[RPBE] (10-10)-oriented hexagonal InPt2Sb surface (P-6m2): RPBE ΔE_ads(*H) = -0.27 eV, DFT-RPBE OH adsorption energy = 0.23 eV, RPBE adsorption energy difference ΔE_H − ΔE_OH = -0.50 eV
[r²SCAN+rVV10] ilmenite-type MnZnO3: formation enthalpy = -1.95 eV/atom
[r²SCAN] (321)-oriented alpha-zirconium diantimonide surface: surface energy γ = 0.92 J m-2
[r²SCAN+rVV10] InV2O6 (C2/m): mass density = 5.10 g/cc, cohesive energy of the solid = 5.70 eV/atom
[GGA-PBEsol] Mo5C2 (C2/c), (11-1) surface: work function φ = 4.27 eV
[r²SCAN] (0001)-oriented hexagonal Ga4SiC4 surface (P6_3mc): surface energy γ = 0.47 J m-2
[DD-r²SCANH with spin-orbit coupling] rhombohedral MoIn6O12 (R-3): calculated energy band gap = 4.22 eV
[r²SCAN] monoclinic TiK2S3 (C2/c): calculated energy band gap = 1.47 eV
[r²SCAN] (10-14)-oriented rhombohedral HfYAs2 surface (R-3m): work function φ = 3.44 eV
[r²SCAN] (001)-oriented tetragonal LiKTe surface (P4/nmm): ionization energy (IE) calculated with a semilocal XC functional = 3.26 eV, CBM depth below vacuum (semi-local functional) = 0.05 eV
[r²SCAN] orthorhombic Y2SrSe4 (Pnma): shear modulus of elasticity = 28 GPa, E = 72 GPa
[r²SCAN+rVV10] Na2AgAl3(P2S6)3 (C2): self-trapping energy for holes = 0.23 eV, self-trapped hole level depth = 0.57 eV
[r²SCAN] cubic aluminum trifluoride: mass density = 3.00 g/cc, energy relative to the most stable decomposition products = 10 meV per atom, cohesive energy of the solid = 5.42 eV/atom; vs experiment: AlF3 (R-3c): cohesive energy = 510 kcal/mol (298 K); AlF3 (trigonal, R-3c): density = 3.1 g/cm³
[r²SCAN] spiroffite (Mn2Te3O8), (111) slab: energy change upon H2O adsorption on a metal or metalloid ion = -0.84 eV, energy change upon CO adsorption on a metal or metalloid ion = -0.40 eV, cation-site adsorption energy of CO relative to that of H2O = 0.44 eV
[r²SCAN] Fe4Ni5 (P4/mmm): formation enthalpy = -0.11 eV/atom
[r²SCAN] hafnium tin carbide MAX phase (P6_3/mmc): elongation of the equilibrium crystal shape = 1.17, flatness of the equilibrium crystal habit = 1, dominant facet family's share of the equilibrium crystal shape (ECS) area = 42 %, weighted surface energy γ̄ (Wulff shape) = 1.816 J m-2, formation energy of a 5 nm nanoparticle = -0.582 eV/atom, degree of sphericity of the equilibrium crystal habit = 0.94
[r²SCAN] orthorhombic MgY2Ge2 (Cmmm): average formation energy E_f for a vacancy set = 1.52 eV
[HSE06 with spin-orbit coupling] tetragonal BiIn7Rb2 (P4mm): calculated energy band gap = 0.00 eV
[r²SCAN, Reuss's bound at 300 K] NiGaSn (F-43m): r2SCAN-calculated K_Reuss at 300 K = 99.9 GPa
[r²SCAN] monoclinic Al2Ta3Si4 (C2): cell volume per atom = 15.0 Å³/atom
[HSEsol] tetragonal Bi16Au12YLa11 (P-4): formation enthalpy = -0.96 eV/atom
[r²SCAN] cubic MnRu2Ge (Fm-3m), neutral Mn-site vacancy (VMn), Mn-rich: energy of formation = 1.96 eV
[r²SCAN] cubic Ni2Ta (Fd-3m), no spin: bulk modulus K = 247 GPa
[RPBE] L11 NiCu (R-3m), (0001) surface (remark: relaxed again to a volume 9% larger than its try's): RPBE ΔE_ads(*N) = -0.11 eV
[r²SCAN+rVV10] monoclinic V2TiO4 (C2/m): formation enthalpy = -2.79 eV/atom
[r²SCAN] tetragonal PdMgLaSi2 (I-4m2): mass density = 5.60 g/cc, energy relative to the most stable decomposition products = -14 meV per atom, cohesive energy of the solid = 4.61 eV/atom, total DOS at the Fermi energy = 0.25 per eV per atom
[the study of a defect (r²SCAN+rVV10, against HSE06's band edges)] monoclinic ZnSr2AsN (P2_1/m), C incorporated on the N sublattice (CN): mid-gap defect formation energy in the most favourable chemical-potential limit = 3.19 eV
[r²SCAN+rVV10] trigonal VTaC (P3m1): mass density = 11.00 g/cc, energy relative to the most stable decomposition products = 58 meV per atom, cohesive energy of the solid = 7.59 eV/atom, total DOS at the Fermi energy = 0.29 per eV per atom
[r²SCAN] CaFe4As3 (Pnma): formation enthalpy = -0.39 eV/atom
[r²SCAN] triclinic PtNi7Si8 (P-1), interstitial Be atom (Be(i)): V(host + one Be atom) − V(host) = 7.8 Å3, net cell magnetic moment change ΔM for one added Be atom = 0.00 μ_B
[vdW-DF-cx] monoclinic PbBaO2 (C2/c): cell volume per atom = 19.5 Å³/atom
[r²SCAN] hexagonal PdMnGe (P-62m): largest atomic magnetic moment = 3.90 μ_B, magnetisation μ0M = 0.92 T, absolute spin polarisation at the Fermi level = 1 %, ferromagnetic stabilization energy relative to the lowest competing magnetic order = 9 meV per magnetic atom; vs experiment: saturation moment per atom = 1.167 μB (powder, 6 K, saturation magnetization)